{"compound": "AuGaSSe", "space_group": "I212121", "method": "DFT-PBE", "remark": "without LO-TO splitting", "highest zone-center phonon frequency [cm-1]": 316}
{"compound": "FeSi-type RuSi", "space_group": "P213", "system": "+1.5% uniaxial strain along [001]", "method": "CHGNet 0.3.0+D3(BJ) (machine-learned potential)", "volume [Å³/atom]": 12.5}
{"compound": "3C-SiC", "space_group": "F-43m", "system": "+1.5% shear strain between [001] and [110]", "lab value": "unstrained SiC (3C, F-43m): smallest direct gap = 5.8 eV (X5v-X1c critical point transition, assigned with band calculation, reflectivity)", "method": "HSE06@PBE", "theoretical smallest direct gap [eV]": 5.646}
{"compound": "gray As", "space_group": "R-3m", "lab value": "volume = 21.53 Å³/atom (diffraction)", "method": "DFT (LDA)", "volume [Å³/atom]": 21.1}